Simulation summary

tetragonal Pb2CdF6 in I4/mmm, #139; DFT (PBE); lowest ω_opt(Γ) (< 0 if imaginary) -68.09 cm⁻¹; one-third of the trace of the high-frequency dielectric tensor 3.307; isotropically averaged refractive index n(λ → ∞) 1.818; refractive index difference ne − no -0.005 [experiment: Pb2CdF6 (alloy, Fm-3m): refractive index = 1.7049 (at 632.8 nm, 293 K, prism refractometer)]
tetragonal Nb5Ni4P4 in I4/m, #87; DFT (PBE); formation enthalpy -0.86 eV/atom
hexagonal KCo2Mg9 in P6/mmm, #191, lattice parameters set to KCo2In9 values; LAK; average DOS within approximately ±0.4 eV of the Fermi level 0.661 states/eV per atom
orthorhombic HfGeSi2O8 in Imm2, #44, ε_biax = +2% in the (001) plane, all other strains zero; AM05; conduction-band effective mass 0.35 m_e
orthorhombic WTiO4 in Cmmm, #65; DFT (PBE); formation enthalpy -2.44 eV/atom
tetragonal Mn6AlGaC2 in P4/mmm, #123; DFT (PBE); average DOS within approximately ±0.2 eV of the Fermi level 0.768 states/eV per atom; spin polarization near the Fermi level -40.59 %; maximum spin magnetic moment on a single atom 1.708 Bohr magnetons
monoclinic Mg3MnO4 in C2/m, #12, ε_[001] = -0.75%, uniaxial; DFT (PBEsol); maximum spin magnetic moment on a single atom 4.019 Bohr magnetons; total energy per atom referenced to zero strain 0.463 meV atom⁻¹; uniaxial stress σ (positive in tension) -2.000 GPa
cubic perovskite BaNbO3; r²SCAN+rVV10; atomic volume 14.1 Å^3/atom [experiment: volume = 13.18 Å³/atom (diffraction)]
monoclinic ZrSnTe4 in P2/m, #10; optB88-vdW; formation enthalpy -0.48 eV/atom
PtNiAl3 in P3m1, -1.5% biaxial strain in the (11-20) plane, other dimensions held; optB88-vdW; average DOS within approximately ±0.2 eV of the Fermi level 0.204 states/eV per atom
cubic Ba2TiSnO6 in Fm-3m, #225, biaxially strained by -2.4% in the (001) plane; PET-OMat-S (machine-learned potential); total energy per atom referenced to zero strain 15.02 meV atom⁻¹; mean biaxial stress (tension positive) -7.615 GPa
tetragonal Ba2FeMoSe6 in I4/m, #87; PET-OMat-S (machine-learned potential); lowest ω_opt(Γ) (< 0 if imaginary) -115.6 cm⁻¹
tetragonal RbCuTiN2 in P-4m2, #115; SCAN; conduction-band effective mass 0.44 m_e
rhombohedral ZnSnN2 in R3m, #160; SevenNet-0+D3(BJ) (machine-learned potential); atomic volume 13.7 Å^3/atom
cubic Cd4Te3Se in P-43m, #215; PET-OMat-S+D3(BJ) (machine-learned potential); speed of sound (longitudinal, polycrystalline) 3.207 km s⁻¹; polycrystalline transverse sound velocity 1.448 km s⁻¹; θD^el 151.3 K
orthorhombic LaTiTaO6 in Pna21, #33, biaxially strained by -1.5% in the (001) plane; DFT (PBE); atomic volume 12.6 Å^3/atom